DFT results

crystal; symmetry; system; method; remark; result; observed
rhombohedral NiSnO3; R-3, #148; start: HSE06; DFT (HSE06); -; HSE06 starting-point band gap for G0W0 3.39 eV; -
infinite-layer CaCuO2; -; -; r²SCAN+U; -; mean atomic volume 11.7 Å³/atom; -
tetragonal LiZnBeAlO4; I-4, #82; -; r²SCAN+rVV10; -; formation energy from the elements -2.63 eV per atom; -
rhombohedral Sr3As4O12Cl2; R-3, #148; -; r²SCAN+rVV10; -; mean atomic volume 14.7 Å³/atom; -
cubic NbMnFeAl; F-43m, #216; -; r2SCAN; -; "shear modulus μ 67 GPa; Young's modulus E 174 GPa"; -
triclinic Gd16O23; P1, #1; -; r2SCAN; the magnetic order is undecided; "maximum on-site magnetic moment 6.88 μ_B; saturation magnetization 0.26 T; energy gain of the FM state over the most stable alternative spin configuration -8.7 meV per magnetic atom"; -
tetragonal MnSe; P4/nmm, #129; -; HSE06; -; calculated minimum vertical gap between the valence and conduction bands 3.33 eV; MnSe (F-43m): band gap 3.4 eV (film)
cubic Ti2MnCo; Fm-3m, #225; -; r2SCAN; -; "theoretical density 6.75 g/cm³; energy relative to competing phases 19 meV per atom; cohesive energy 4.60 eV per atom; N(EF) 0.28 per eV per atom"; -
rhombohedral W2MoN6; R32, #155; -; AFQMC on the volume (with the RPA's size correction); -; "B_AFQMC 353 GPa; equilibrium volume V0 from auxiliary-field QMC 9.42 Å³/atom; auxiliary-field quantum Monte Carlo correction to the volume -0.8 %"; -
monoclinic Y3MnO6; P2_1/c, #14; -; r²SCAN+U; -; "theoretical density 5.11 g/cm³; energy relative to competing phases 90 meV per atom"; -
tetragonal ThBe2C2; I4/mcm, #140; -; r2SCAN; -; mean atomic volume 12.2 Å³/atom; -
Cu5AgP2; R3m; -; r²SCAN+rVV10; -; mean atomic volume 14.4 Å³/atom; -
FeRu6Sn14; Im-3m; -; r2SCAN; -; "theoretical density 9.17 g/cm³; energy relative to competing phases 83 meV per atom; cohesive energy 4.27 eV per atom; N(EF) 0.28 per eV per atom"; -
tetragonal In2O; I4_1/acd, #142; -; r2SCAN; -; magnetic moment 0.00 μB per atom; -
tetragonal Fe3CoAl4; P4/mmm, #123; -; r2SCAN; -; magnetic moment 0.00 μB per atom; -
rhombohedral ThVN3; R3m, #160; -; r2SCAN; -; mean atomic volume 11.9 Å³/atom; -